MgGaAlSe2S2 (C2) was studied in HSE06, where its cell volume per atom equals 24 A^3/atom. MnFe₃Co₂Si₂ (P-4m2, No. 115) was studied in PET-OMat-S (machine-learned potential), where its cell volume per atom equals 11 A^3/atom. CaZrV₂O₈ (I-4m2, No. 119) was studied in r²SCAN+D3(BJ)-ATM, where its cell volume per atom equals 13 A^3/atom. W₂Si₃Ge (Amm2, No. 38) was studied in r2SCAN, where its cell volume per atom equals 14 A^3/atom. Within HISS, Zr₆MnSn₂ (P-62m, No. 189) is found to have a cell volume per atom of 21 A^3/atom. Within HSE06, Cu₂CdSiSe₂Te₂ (P1, No. 1) is found to have a cell volume per atom of 25 A^3/atom. Ba₂PdS (Imma, No. 74) was studied in PBEsol, where its cell volume per atom equals 32 A^3/atom. Within PBEsol, BaAl₂Ga₂O₇ (P6₃/m, No. 176) is found to have a cell volume per atom of 12 A^3/atom. Y₄Ru₄Ga (C2/m, No. 12) was studied in r2SCAN, where its cell volume per atom equals 21 A^3/atom. Zr₂CoNiBi₂ (P-4m2, No. 115) was studied in HISS, where its cell volume per atom equals 19 A^3/atom. TaNb2W3Al2 (C2) was studied in PET-OMAD-S (machine-learned potential), where its cell volume per atom equals 16 A^3/atom. Within PET-OMAD-S (machine-learned potential), Sr₃GeO (Pnma, No. 62) is found to have a cell volume per atom of 25 A^3/atom. When it is measured, the volume is 25.73 Å³/atom (diffraction). HfNbVMoO₆ (R3, No. 146) was studied in SevenNet-0 (machine-learned potential), where its cell volume per atom equals 12 A^3/atom. Lu₅ScAl₂N (I4mm, No. 107) was studied in r2SCAN, where its cell volume per atom equals 22 A^3/atom. Within PET-OMAD-S (machine-learned potential), NaMg₂InSe₄ (Ama2, No. 40) is found to have a cell volume per atom of 28 A^3/atom. Within r²SCAN+D3(BJ), Zn₅S₄Te (I-4, No. 82) is found to have a cell volume per atom of 21 A^3/atom.